chalcopyrite silver aluminum telluride | DFT-LDA | hole effective mass (harmonic mean over directions) 0.223 m_0
rock-salt HfN (space group Fm-3m), +1.6% uniaxial strain along [110] | GGA-PBEsol | room-temperature resistivity 11.6 μΩ·cm [measured: unstrained HfN (fcc, Fm-3m): resistivity = 33 μΩ cm]
α-molybdenum diboride | GGA-PBEsol | Debye temperature from elastic constants 780.7 K [measured: MoB2 (phase not stated): Debye temperature = 534 K (calorimetric, low-temperature heat capacity)]
fcc copper, -1.5% biaxial strain parallel to (001) | GGA-PBEsol | electronic DOS in a window of about ±0.2 eV centered on the Fermi energy 0.296 states/eV per atom | average v_F 10.90 10⁵ m/s | isotropically averaged Drude plasma energy 9.152 eV | ω_p (basal plane) 9.141 eV | c-axis Drude plasma frequency 9.173 eV | direction-averaged resistivity scaling figure of merit (ρ_0λ) 6.442 10⁻¹⁶ Ω m² [measured: unstrained Cu (Fm-3m): plasma energy = 8.88 eV (Drude fit to measured dielectric function), plasma energy = 8.8 eV (Drude fit to optical data), plasma energy = 9 eV (approximate, Drude plasma energy)]
antifluorite potassium selenide (space group Fm-3m), at the lattice parameters of K2S | HSE06@PBE | calculated VBM–CBM gap 3.22 eV
Heusler InCu2Ti | LDA (VWN) | electronic DOS in a window of about ±0.2 eV centered on the Fermi energy 0.482 states/eV per atom | average v_F 4.429 10⁵ m/s
PtZrSi (space group F-43m) | GGA-PBEsol | enthalpy of formation -1.06 eV atom⁻¹
Mo2NbCN2 (space group P3m1), on the lattice of Ta2NbCN2 | optB86b-vdW | calculated VBM–CBM gap 0.00 eV
Nb2CAs MAX phase | PET-OMAD-S (machine-learned potential) | Hill shear modulus 117.3 GPa | Young's modulus (Voigt–Reuss–Hill average) 295.5 GPa | stiffness matrix element C11 319.5 GPa | stiffness matrix element C12 108.0 GPa | stiffness matrix element C13 165.9 GPa | stiffness matrix element C33 346.0 GPa
Al3NiPtCo (space group P4mm) | PET-OMat-S (machine-learned potential) | lowest zone-center optical phonon frequency (negative if imaginary) 76.43 1/cm
AlGaN2 (space group R3m), -1.6% biaxial strain parallel to (0001) | GGA-PBEsol | bulk modulus B 216 GPa
PtRu5 (space group R32) | SevenNet-l3i5 (machine-learned potential) | lowest zone-center optical phonon frequency (negative if imaginary) 85.28 1/cm
zinc-blende indium phosphide (space group F-43m), +1% biaxial strain parallel to (111) | DFT-LDA | hole effective mass (harmonic mean over directions) 0.086 m_0 | strain energy E_s 2.246 meV atom⁻¹ | average of the two in-plane principal stresses (tension taken as positive) 1.424 GPa [measured: unstrained InP (F-43m): hole mass = 0.56 m_e (300 K)]
L12 Cu3Pd, +1.6% biaxial strain parallel to (001) | GGA-PBEsol | ρλ product along [001] 8.001 10⁻¹⁶ Ω m² | strain energy E_s 2.917 meV atom⁻¹ | average of the two in-plane principal stresses (tension taken as positive) 2.170 GPa
InAuPdAg (space group P3m1) | r²SCAN | enthalpy of formation -0.16 eV atom⁻¹
BeTa2 (space group I4/mcm) | GGA-PBEsol | mean atomic volume 14.5 A^3/atom
InNaSe2 (space group R-3m), -3.6% biaxial strain parallel to (0001) | GGA-PBEsol | Hill shear modulus 28.93 GPa | Young's modulus (Voigt–Reuss–Hill average) 73.44 GPa | stiffness matrix element C11 111.5 GPa | stiffness matrix element C12 39.20 GPa | stiffness matrix element C13 27.78 GPa
LiBa3 (space group Fm-3m) | GGA-PBEsol | mass density 3.606 g/cm^3 | nearest-neighbor distance averaged over all atoms 3.972 Å | a-axis length 9.172 Å | Ba–neighbour distance averaged over the 8 closest atoms 3.972 Å | Li–neighbour distance averaged over the 8 closest atoms 3.972 Å
SiO2 (space group Cc), at 6 GPa | HSE06@PBE | calculated minimum vertical band gap 7.969 eV [measured: SiO2 (P42/mnm) at ambient pressure: optical gap = 8.75 eV (single crystal, 290 K, optical absorption threshold)]
Al3PAs2 (space group P3m1) | GGA-PBE | mean atomic volume 22.6 A^3/atom
NaSbF6 (sodium hexafluoroantimonate) (space group Fm-3m), uniaxial strain ε = +3% along [111] | GGA-PBEsol | lowest zone-center optical phonon frequency (negative if imaginary) -33.70 1/cm
Al2AsSb (space group P-4m2) | GGA-PBEsol | stiffness matrix element C13 46.40 GPa | stiffness matrix element C33 91.82 GPa | stiffness matrix element C44 42.18 GPa | Poisson's ratio (Hill) 0.272 | empirically predicted hardness H_V 5.008 GPa | speed of sound (longitudinal, polycrystalline) 5.144 km/s
Ni2Si (dinickel silicide) (space group I4/mmm), at the lattice parameters of Pt2Si | GGA-PBE | electronic DOS in a window of about ±0.2 eV centered on the Fermi energy 0.678 states/eV per atom | average v_F 4.593 10⁵ m/s | maximum site-projected spin moment 0.000 Bohr magnetons
AgLa (space group Pm-3m) | r²SCAN (remark: without LO-TO splitting) | top zone-centre optical mode 96 1/cm